DFT results

GGA-PBEsol gives Be2Ir4GaAl (R-3m) (+1.6% biaxial strain in the (0001) plane, other dimensions held) a D(E) averaged from about 0.2 eV below to about 0.2 eV above EF of 0.278 states/eV per atom, a strain energy per atom of 10.88 meV per atom and an average in-plane normal stress (+ tensile, − compressive) of 8.754 GPa.
AM05 gives HfTi3N4 (Cmmm) (+2% biaxial strain in the (001) plane, other dimensions held) a D(E) averaged from about 0.2 eV below to about 0.2 eV above EF of 0.448 states/eV per atom.
GGA-PBEsol predicts that rock-salt ScN (Fm-3m) has a D(E) averaged from about 0.2 eV below to about 0.2 eV above EF of 0.031 states/eV per atom, a G_VRH of 166.4 GPa, an E_VRH of 396.4 GPa, a single-crystal elastic constant C11 of 429.4 GPa, a single-crystal elastic constant C12 of 106.4 GPa and a single-crystal elastic constant C44 of 169.7 GPa.
GGA-PBEsol predicts that face-centered cubic nickel (+1.5% (111) biaxial strain) has a D(E) averaged from about 0.2 eV below to about 0.2 eV above EF of 1.693 states/eV per atom, a Fermi velocity averaged over the Fermi surface of 2.797 10⁵ m/s, a spin polarisation near the Fermi level of -79.61 %, a largest atomic spin magnetic moment of 0.620 μ_B, a strain energy per atom of 6.169 meV per atom and an average in-plane normal stress (+ tensile, − compressive) of 6.380 GPa. Measurements on unstrained Ni (Fm-3m) find an ordered moment of 0.6 μB (for Ni, reduced to saturation at 0 K).
GGA-PBE predicts that Ni3Co3Fe2 (P4mm, No. 99) has a D(E) averaged from about 0.2 eV below to about 0.2 eV above EF of 0.763 states/eV per atom, a spin polarisation near the Fermi level of -57.14 % and a largest atomic spin magnetic moment of 2.678 μ_B.
GGA-PBEsol predicts that Ge2Si3C3Sn2 (R3m) (+2% biaxial strain in the (0001) plane, other dimensions held) (remark: doubtful: the k-mesh, or the interpolation on it, may be too coarse) has a D(E) averaged from about 0.2 eV below to about 0.2 eV above EF of 0.083 states/eV per atom.
LDA gives LaIr5 (P6/mmm) a D(E) averaged from about 0.2 eV below to about 0.2 eV above EF of 1.297 states/eV per atom.
rev-vdW-DF2 predicts that L10 CoNi (P4/mmm) (at 15 GPa) has a D(E) averaged from about 0.2 eV below to about 0.2 eV above EF of 1.061 states/eV per atom, a Fermi velocity averaged over the Fermi surface of 3.457 10⁵ m/s, a spin polarisation near the Fermi level of -71.86 % and a largest atomic spin magnetic moment of 1.582 μ_B. As measured, CoNi (alloy, Fm-3m) at ambient pressure has an ordered moment of 1.8 μB (for Co, neutron diffuse scattering).
rev-vdW-DF2 gives Bi2MnP2I2 (R-3m, No. 166) (remark: doubtful) a D(E) averaged from about 0.2 eV below to about 0.2 eV above EF of 0.153 states/eV per atom and a spin polarisation near the Fermi level of -15.45 %.
GGA-PBE predicts that NdLaH6 (R-3m, No. 166) (remark: doubtful) has a D(E) averaged from about 0.2 eV below to about 0.2 eV above EF of 0.176 states/eV per atom and a spin polarisation near the Fermi level of 85.84 %.
optB88-vdW predicts that Ge2Sn3 (R-3m) (remark: doubtful) has a D(E) averaged from about 0.2 eV below to about 0.2 eV above EF of 0.093 states/eV per atom.
r²SCAN predicts that SnHg4Se4Te (R3m, No. 160) (remark: doubtful) has a D(E) averaged from about 0.2 eV below to about 0.2 eV above EF of 0.261 states/eV per atom.
optB88-vdW gives Cr2Tl (I4/mmm) a D(E) averaged from about 0.2 eV below to about 0.2 eV above EF of 0.900 states/eV per atom and a Fermi velocity averaged over the Fermi surface of 3.059 10⁵ m/s.
GGA-PBEsol gives titanium disulphide (TiS2) (P-3m1, No. 164) (-1.5% (0001) biaxial strain) a D(E) averaged from about 0.2 eV below to about 0.2 eV above EF of 0.216 states/eV per atom and a Fermi velocity averaged over the Fermi surface of 3.882 10⁵ m/s.
GGA-PBEsol gives Co3Au3Sn2 (P-6m2) a D(E) averaged from about 0.2 eV below to about 0.2 eV above EF of 1.114 states/eV per atom, a spin polarisation near the Fermi level of -59.65 % and a largest atomic spin magnetic moment of 1.130 μ_B.
r²SCAN gives Ni6CoPt (P4/mmm, No. 123) a D(E) averaged from about 0.2 eV below to about 0.2 eV above EF of 1.065 states/eV per atom, a spin polarisation near the Fermi level of -69.22 % and a largest atomic spin magnetic moment of 2.071 μ_B.
GGA-PBE predicts that Ni2Fe (I4/mmm, No. 139) has a D(E) averaged from about 0.2 eV below to about 0.2 eV above EF of 0.808 states/eV per atom, a Fermi velocity averaged over the Fermi surface of 3.672 10⁵ m/s, a spin polarisation near the Fermi level of -52.04 % and a largest atomic spin magnetic moment of 2.556 μ_B.
r²SCAN gives NbSnPb2O6 (P4/mmm, No. 123) a D(E) averaged from about 0.2 eV below to about 0.2 eV above EF of 0.496 states/eV per atom.
GGA-PBEsol gives Fe3Sb (Pm-3m, No. 221) a D(E) averaged from about 0.2 eV below to about 0.2 eV above EF of 1.192 states/eV per atom, a Fermi velocity averaged over the Fermi surface of 2.498 10⁵ m/s, a spin polarisation near the Fermi level of -39.38 %, a G_VRH of 45.65 GPa, an E_VRH of 122.5 GPa and a single-crystal elastic constant C11 of 158.7 GPa.
GGA-PBE predicts that In5AuNi2Pd2 (Pm, No. 6) (+1% (001) biaxial strain) (remark: doubtful) has a D(E) averaged from about 0.2 eV below to about 0.2 eV above EF of 0.410 states/eV per atom.
r²SCAN gives WAg (Pm-3m, No. 221) a D(E) averaged from about 0.2 eV below to about 0.2 eV above EF of 1.172 states/eV per atom and a Fermi velocity averaged over the Fermi surface of 3.918 10⁵ m/s.
LDA (VWN) predicts that Gd3CSb (Pm-3m, No. 221) (remark: doubtful) has a D(E) averaged from about 0.2 eV below to about 0.2 eV above EF of 1.036 states/eV per atom and a spin polarisation near the Fermi level of -42.04 %.
GGA-PBEsol gives CuAl2 (I4/mmm, No. 139) (+2% strain along [100], no Poisson relaxation) a D(E) averaged from about 0.2 eV below to about 0.2 eV above EF of 0.370 states/eV per atom and a stress along the uniaxial loading direction (positive for tension) of 3.395 GPa.
GGA-PBEsol gives SrPd2As2 (P4/nmm) a D(E) averaged from about 0.2 eV below to about 0.2 eV above EF of 0.487 states/eV per atom.
GGA-PBEsol gives Li2GeMoSe6 (R-3, No. 148) a D(E) averaged from about 0.2 eV below to about 0.2 eV above EF of 0.518 states/eV per atom.
LDA predicts that CuPt (P3m1, No. 156) (+1.5% (0001) biaxial strain) has a D(E) averaged from about 0.2 eV below to about 0.2 eV above EF of 0.576 states/eV per atom, a strain energy per atom of 7.811 meV per atom and an average in-plane normal stress (+ tensile, − compressive) of 6.110 GPa.
r²SCAN+rVV10 predicts that ordered RuCl1.5Br1.5 (Amm2, No. 38) has a D(E) averaged from about 0.2 eV below to about 0.2 eV above EF of 0.687 states/eV per atom.
r²SCAN predicts that Nb4IrCu3 (P4/mmm) (on the lattice of Zr4IrCu3) has a D(E) averaged from about 0.2 eV below to about 0.2 eV above EF of 1.002 states/eV per atom.
r²SCAN gives InSbNAs (P3m1, No. 156) (cell parameters taken from InGaNAs) a D(E) averaged from about 0.2 eV below to about 0.2 eV above EF of 0.268 states/eV per atom.
GFN1-xTB (tight binding) predicts that MoNbS3Se (P3m1, No. 156) (under uniaxial strain of -0.5% in the [1-100] direction) has a D(E) averaged from about 0.2 eV below to about 0.2 eV above EF of 0.781 states/eV per atom, a strain energy per atom of 0.120 meV per atom and a stress along the uniaxial loading direction (positive for tension) of -0.601 GPa.
GGA-PBEsol predicts that wolfram (W) (Im-3m, No. 229) (ε_biax = -1.5% in the (110) plane, all other strains zero) has a D(E) averaged from about 0.2 eV below to about 0.2 eV above EF of 0.450 states/eV per atom, a Fermi velocity averaged over the Fermi surface of 8.496 10⁵ m/s, a strain energy per atom of 17.42 meV per atom and an average in-plane normal stress (+ tensile, − compressive) of -12.31 GPa.
optB88-vdW predicts that In3Pd (I4/mmm, No. 139) has a D(E) averaged from about 0.2 eV below to about 0.2 eV above EF of 0.395 states/eV per atom and a Fermi velocity averaged over the Fermi surface of 10.07 10⁵ m/s.